DFT results

Task: estimate the DFT (r2SCAN) result for Y8GaSb3Te4 (#166).
Answer: lattice constant a 8.720 Å, lattice constant c 21.45 Å, density 5.844 g/cm³ and mean distance to the nearest neighbour 3.013 Å

Task: estimate the HSE06+D3 result for C10H8FNO2S (#2).
Answer: lattice constant a 7.230 Å, lattice constant b 8.435 Å, lattice constant c 8.571 Å, density 1.566 g/cm³ and mean distance to the nearest neighbour 1.173 Å

Q: What does DFT (r2SCAN) give for Ru2NiAgAl6 (#38)?
A: The lattice constant a is 4.421 Å, the lattice constant b is 4.424 Å, the lattice constant c is 14.15 Å, the density is 6.370 g/cm³ and the mean distance to the nearest neighbour is 2.555 Å.

Q: What does DFT (r2SCAN) give for Cs2NaNbOF5 (#107) (-1% [110] uniaxial strain)?
A: The lattice constant a is 6.291 Å, the lattice constant c is 8.757 Å, the density is 4.721 g/cm³, the mean distance to the nearest neighbour is 2.255 Å, the shortest distance from O to its first shell of neighbours is 1.776 Å and the longest distance from O to its first shell of neighbours is 1.776 Å.

Task: estimate the DFT (r2SCAN) result for MgCdSe2 (#123).
Answer: lattice constant a 3.956 Å, lattice constant c 5.601 Å, density 5.582 g/cm³ and mean distance to the nearest neighbour 2.797 Å

In the lab, UFe3B2 (P6/mmm) shows a = 5.049, c = 3 Å (X-ray diffraction).
Task: estimate the DFT (r2SCAN) result for UFe3B2 (#191).
Answer: lattice constant a 5.071 Å, lattice constant c 2.807 Å, density 11.35 g/cm³, mean distance to the nearest neighbour 2.158 Å, shortest distance from B to its first shell of neighbours 2.028 Å and longest distance from B to its first shell of neighbours 2.028 Å

Q: What does DFT (r2SCAN) give for Pd5Ag (#12) ((001)-plane biaxial strain: -2%)?
A: The lattice constant a is 4.738 Å, the lattice constant b is 8.173 Å, the lattice constant c is 4.910 Å, the density is 11.85 g/cm³, the mean distance to the nearest neighbour is 2.716 Å and the shortest distance from Pd to its first shell of neighbours is 2.712 Å.

Task: estimate the hybrid DFT (HSE06) result for MgZnTe2 (#31) (+3% [100] uniaxial strain).
Answer: lattice constant a 4.573 Å, lattice constant b 8.935 Å, lattice constant c 6.192 Å, density 4.527 g/cm³, mean distance to the nearest neighbour 2.696 Å and shortest distance from Zn to its first shell of neighbours 2.662 Å

Measurements on BaCu2Se2 (Pnma) find a = 9.575, b = 4.202, c = 10.755 Å (295 K, powder XRD, on the paper's own axes).
Task: estimate the DFT (r2SCAN) result for alpha-BaCu2Se2 ((001)-plane biaxial strain: -1.5%).
Answer: lattice constant a 9.445 Å, lattice constant b 4.135 Å, lattice constant c 10.90 Å, density 6.592 g/cm³, mean distance to the nearest neighbour 2.609 Å and shortest distance from Ba to its first shell of neighbours 3.223 Å

Task: estimate the DFT (r2SCAN) result for MgLaLuO4 (Aem2) (at 2 GPa).
Answer: lattice constant a 5.542 Å, lattice constant b 5.384 Å, lattice constant c 11.86 Å, density 7.547 g/cm³, mean distance to the nearest neighbour 2.068 Å and shortest distance from Mg to its first shell of neighbours 1.950 Å

Q: What does DFT (PBEsol) give for CuHf (#221)?
A: The lattice constant a is 3.191 Å, the density is 12.37 g/cm³ and the mean distance to the nearest neighbour is 2.764 Å.

Q: What does DFT (r2SCAN) give for ZrTaMo4 (#65)?
A: The lattice constant a is 4.540 Å, the lattice constant b is 9.859 Å, the lattice constant c is 4.537 Å, the density is 10.73 g/cm³, the mean distance to the nearest neighbour is 2.753 Å and the shortest distance from Ta to its first shell of neighbours is 2.850 Å.

Q: What does DFT (r2SCAN) give for TaWMo2C4 (#156)?
A: The lattice constant a is 2.945 Å, the lattice constant c is 11.37 Å, the density is 11.76 g/cm³, the mean distance to the nearest neighbour is 2.199 Å, the shortest distance from C to its first shell of neighbours is 2.178 Å and the longest distance from C to its first shell of neighbours is 2.268 Å.

Task: estimate the hybrid DFT (HSE06) result for MgV5O12 (C2) (+1% uniaxial strain along [100]).
Answer: lattice constant a 10.10 Å, lattice constant b 8.998 Å, lattice constant c 5.776 Å, density 3.191 g/cm³, mean distance to the nearest neighbour 1.715 Å and shortest distance from Mg to its first shell of neighbours 2.060 Å

Q: What does DFT (r2SCAN) give for Hf2N2O (C2/m) (-1% biaxial strain in the (001) plane)?
A: The lattice constant a is 13.46 Å, the lattice constant b is 3.207 Å, the lattice constant c is 8.174 Å, the density is 11.50 g/cm³, the mean distance to the nearest neighbour is 2.107 Å and the shortest distance from Hf to its first shell of neighbours is 2.039 Å.

Experimentally, C4H5NO4S (P-1) has a = 6.331, b = 7.472, c = 7.715 Å (150 K, X-ray diffraction, on the paper's own axes).
Q: What does HSE06+D3 give for C4H5NO4S (#2) ((001)-plane biaxial strain: +4.5%)?
A: The lattice constant a is 6.678 Å, the lattice constant b is 7.680 Å, the lattice constant c is 7.409 Å, the density is 1.706 g/cm³, the mean distance to the nearest neighbour is 1.201 Å and the shortest distance from N to its first shell of neighbours is 1.043 Å.

Q: What does DFT (r2SCAN) give for Ti7Te (#225) (external pressure of 9 GPa)?
A: The lattice constant a is 8.052 Å, the density is 5.886 g/cm³, the mean distance to the nearest neighbour is 2.847 Å, the shortest distance from Te to its first shell of neighbours is 2.847 Å, the longest distance from Te to its first shell of neighbours is 2.847 Å and the change in volume is -6.542 %.

Task: estimate the DFT (r2SCAN) result for Y2InGa2N5 (#107).
Answer: lattice constant a 3.363 Å, lattice constant c 22.07 Å, density 6.678 g/cm³ and mean distance to the nearest neighbour 2.092 Å

Q: What does DFT (PBEsol) give for CoPt3Ni4 (#44) ((100)-plane biaxial strain: +1%)?
A: The lattice constant a is 3.543 Å, the lattice constant b is 3.746 Å, the lattice constant c is 14.92 Å, the density is 14.74 g/cm³, the mean distance to the nearest neighbour is 2.525 Å and the shortest distance from Pt to its first shell of neighbours is 2.527 Å.

Q: What does r²SCAN+rVV10 give for MnN2Se2 (#164) ((0001)-plane biaxial strain: +3%)?
A: The lattice constant a is 3.637 Å, the lattice constant c is 9.728 Å, the density is 3.589 g/cm³, the mean distance to the nearest neighbour is 1.944 Å, the shortest distance from N to its first shell of neighbours is 1.108 Å and the longest distance from N to its first shell of neighbours is 1.108 Å.

Task: estimate the DFT (r2SCAN) result for BaPdSn2 (#63).
Answer: lattice constant a 4.867 Å, lattice constant b 19.58 Å, lattice constant c 4.718 Å, density 7.109 g/cm³ and mean distance to the nearest neighbour 2.934 Å

Q: What does DFT (r2SCAN) give for Y4HfRh5 (#123) (+0.5% [001] uniaxial strain)?
A: The lattice constant a is 3.333 Å, the lattice constant c is 17.49 Å, the density is 8.964 g/cm³, the mean distance to the nearest neighbour is 2.889 Å, the shortest distance from Hf to its first shell of neighbours is 2.796 Å and the longest distance from Hf to its first shell of neighbours is 2.796 Å.

Q: What does hybrid DFT (HSE06) give for FrCs3H4O4 (P1) (P1 order with 50% unlike pairs)?
A: The lattice constant a is 6.280 Å, the lattice constant b is 6.357 Å, the lattice constant c is 6.358 Å, the density is 4.827 g/cm³ and the mean distance to the nearest neighbour is 1.658 Å.

In experiments on unstrained Cu3SbSe4 (I-42m), the density is 5.77 g/cm³. In experiments on unstrained Cu3SbSe4 (tetragonal, I-42m), a = 5.654, c = 11.256 Å.
Q: What does DFT (r2SCAN) give for Cu3SbSe4 (I-42m) (-1% uniaxial strain along [001])?
A: The lattice constant a is 5.687 Å, the lattice constant c is 11.18 Å, the density is 5.771 g/cm³, the mean distance to the nearest neighbour is 2.425 Å, the shortest distance from Se to its first shell of neighbours is 2.397 Å and the longest distance from Se to its first shell of neighbours is 2.609 Å.

Q: What does DFT (PBEsol) give for Ru3PtNi2 (P3m1)?
A: The lattice constant a is 2.670 Å, the lattice constant c is 12.48 Å, the density is 13.27 g/cm³ and the mean distance to the nearest neighbour is 2.535 Å.

Task: estimate the DFT (PBEsol) result for RaCr2Bi2 (I4/mmm).
Answer: lattice constant a 4.718 Å, lattice constant c 12.63 Å, density 8.839 g/cm³, mean distance to the nearest neighbour 2.965 Å, shortest distance from Bi to its first shell of neighbours 2.769 Å and longest distance from Bi to its first shell of neighbours 2.769 Å

Task: estimate the r²SCAN+D3(BJ) result for HfZr2STe5 (Cm) (-1% biaxial strain in the (001) plane).
Answer: lattice constant a 14.87 Å, lattice constant b 3.871 Å, lattice constant c 9.641 Å, density 6.479 g/cm³, mean distance to the nearest neighbour 2.767 Å and shortest distance from Te to its first shell of neighbours 2.865 Å

Q: What does r²SCAN+rVV10 give for Mn2CoS2O4 (#8) (+1.6% [010] uniaxial strain)?
A: The lattice constant a is 15.31 Å, the lattice constant b is 2.933 Å, the lattice constant c is 5.209 Å, the density is 4.216 g/cm³, the mean distance to the nearest neighbour is 1.976 Å and the shortest distance from Co to its first shell of neighbours is 1.886 Å.

Task: estimate the hybrid DFT (HSE06) result for K4Li2AlGaP4 (I222) (at 8 GPa).
Answer: lattice constant a 5.815 Å, lattice constant b 5.797 Å, lattice constant c 13.88 Å, density 2.775 g/cm³, mean distance to the nearest neighbour 2.636 Å and shortest distance from Ga to its first shell of neighbours 2.376 Å

Experiment gives S (S8 molecular solid, Fddd) a density of 2.07 g/cm³ (298 K).
Q: What does r²SCAN+D3(BJ) give for S (sulfur) (#2)?
A: The lattice constant a is 5.414 Å, the lattice constant b is 9.736 Å, the lattice constant c is 14.44 Å, the density is 2.039 g/cm³, the mean distance to the nearest neighbour is 2.047 Å and the shortest distance from S to its first shell of neighbours is 2.042 Å.

Task: estimate the DFT (PBEsol) result for KZnCoH6 (#149) (external pressure of 10 GPa).
Answer: lattice constant a 4.282 Å, lattice constant c 4.897 Å, density 3.619 g/cm³, mean distance to the nearest neighbour 1.622 Å, shortest distance from K to its first shell of neighbours 2.241 Å and longest distance from K to its first shell of neighbours 2.241 Å

Q: What does r²SCAN+rVV10 give for CrFCl2 (Immm) (+1% biaxial strain in the (001) plane)?
A: The lattice constant a is 3.412 Å, the lattice constant b is 3.872 Å, the lattice constant c is 11.40 Å, the density is 3.129 g/cm³, the mean distance to the nearest neighbour is 2.139 Å and the shortest distance from Cr to its first shell of neighbours is 1.936 Å.